First-principles data

When Pb4S2SeTe in P3m1 is calculated with PET-OMat-S (machine-learned potential), the compression modulus is 30 GPa. We ran PBEsol+D3(BJ) on GeSiCSn in Pmn21 (+1% uniaxial strain along [001]) and found that its ΔE vs. the undeformed cell is 0.631 meV/atom and its uniaxial stress σ (positive in tension) is 1.131 GPa. When rhombohedral perovskite LaAlO3 (+2% equibiaxial strain in (11-20)) is calculated with LDA, the directional harmonic mean hole mass ⟨1/mh*⟩⁻¹ is 1.344 m_0, the ΔE vs. the undeformed cell is 9.650 meV/atom and the mean biaxial stress (tension positive) is 7.833 GPa. When ordered Mg0.5Zn0.5O in P-4m2, #115 (+2.4% equibiaxial strain in (100)) is calculated with LDA, the ΔE vs. the undeformed cell is 9.672 meV/atom and the mean biaxial stress (tension positive) is 5.470 GPa. When stannite Cu2ZnSnSe4 (+0.5% equibiaxial strain in (100)) is calculated with HSEsol, the calculated E_gap is 0.4 eV. Measurements on unstrained Cu2ZnSnSe4 (I-4) find a band gap of 0.98 eV (powder, diffuse reflectance). We ran HSE06 on ScYAl2N4 in Pm (on the lattice of ScInAl2N4) and found that its calculated E_gap is 3.6 eV. We ran MACE-MPA-0 (machine-learned potential) on Mn3Cu3CdAl5 in P4mm, #99 and found that its volume per atom is 14 Å³ per atom. When Mg3Zn4O7 in R3m, #160 (R3m-ordered, unlike-pair fraction 14%) is calculated with PBE+D3, the formation energy per atom is -2.0 eV/atom.